Computed values

Crystal	Space group	Case	Functional	Remark	Result	experimental value
rhombohedral TaNbMo$_3$	R3m, No. 160	(11-20) facet, 4.5 Å thin film	PBE	-	density of electronic states g(E) within roughly 0.2 eV on either side of the Fermi level 1.297 states/eV per atom	-
Co2Pd	Immm	(100) surface, 5.2 Å film	PBEsol	-	density of electronic states g(E) within roughly 0.2 eV on either side of the Fermi level 1.113 states/eV per atom; near-E$_F$ spin polarization -65.72 %; maximum atom-resolved spin moment 1.984 μ_B	-
wurtzite zinc monoselenide	-	(10-10) facet, 3.4 Å thin film	PBEsol	-	electron affinity (EA) 3.43 eV	ZnSe (F-43m): electron affinity 4.09 eV (approximate value)
wurtzite cadmium(II) telluride	P6$_3$mc, No. 186	(11-20) facet, 4.6 Å thin film	LDA	-	electron affinity (EA) 3.32 eV	CdTe (F-43m): electron affinity 4.28 eV
monoclinic TiTaGe$_2$Si$_2$	C2, No. 5	hafnium-on-tantalum substitution (Hf$_{Ta}$), on 1 of 6 sublattice sites	MACE-MPA-0 (machine-learned potential)	-	substitution energy E$_{sub}$ -0.16 eV	-
monoclinic GaAl$_2$B$_3$As$_6$	Cm, No. 8	-	rev-vdW-DF2	doubtful: it includes the strain energy of another functional's geometry	mixing energy relative to GaAl$_5$As$_6$ and GaB$_5$As$_6$ in the Cm structure 101.2 meV/atom	-
tetragonal CoAgAl$_2$	P4/mmm, No. 123	(110) facet, 8.1 Å thin film	PBEsol	doubtful	near-E$_F$ spin polarization -5.38 %	-
ferroelectric LiNbO3	R3c	(11-20) surface, 7.7 Å film	PBEsol	-	mean nearest-neighbor separation 1.883 angstrom; slab thickness between the outermost nuclei 7.954 angstrom; shortest interatomic distance d$_{min}$ 1.759 angstrom	-
trigonal K$_2$NaCl$_3$	P-3m1, No. 164	cadmium-on-sodium substitution (Cd$_{Na}$), on 1 of 4 sublattice sites	PBE	-	lattice constant a 4.378 angstrom; cell length c 10.72 angstrom; average distance from the impurity site to the 6 nearest atoms 3.053 angstrom; relative change in mean atomic volume 1.905 %	-
orthorhombic Sn$_3$ZnO$_4$	Amm2, No. 38	-	PBE+D3(BJ)	without LO-TO splitting	highest phonon wavenumber at q = 0 (without LO–TO splitting) 498 cm^-1	-
epsilon-Cu3Sn	Pmmn	(100) surface, 4.3 Å film	WC	-	surface energy σ 1.36 J m-2	-
rhombohedral Cd$_2$AsCl	R3m, No. 160	-	PET-MAD-S 1.6 (machine-learned potential)	-	incompressibility 34 GPa	-
cubic mercury(II) telluride	F-43m, No. 216	(110) facet, 9.2 Å thin film	r2SCAN	-	surface energy σ 0.14 J m-2	-
trigonal YSc$_2$N$_3$	P-3m1, No. 164	neutral yttrium-on-scandium antisite defect (Y$_{Sc}$), 24-atom supercell	PBE	-	density of electronic states g(E) within roughly 0.4 eV on either side of the Fermi level 0.039 states/eV per atom	-
trigonal MnFeNi	P3m1, No. 156	(11-20) facet, 3.6 Å thin film	PBE	doubtful	density of electronic states g(E) within roughly 0.2 eV on either side of the Fermi level 1.767 states/eV per atom	-
cubic Li$_2$AuGa	F-43m, No. 216	neutral lithium-on-gallium antisite defect (Li$_{Ga}$), 32-atom supercell	LDA	-	density of electronic states g(E) within roughly 0.4 eV on either side of the Fermi level 0.294 states/eV per atom	-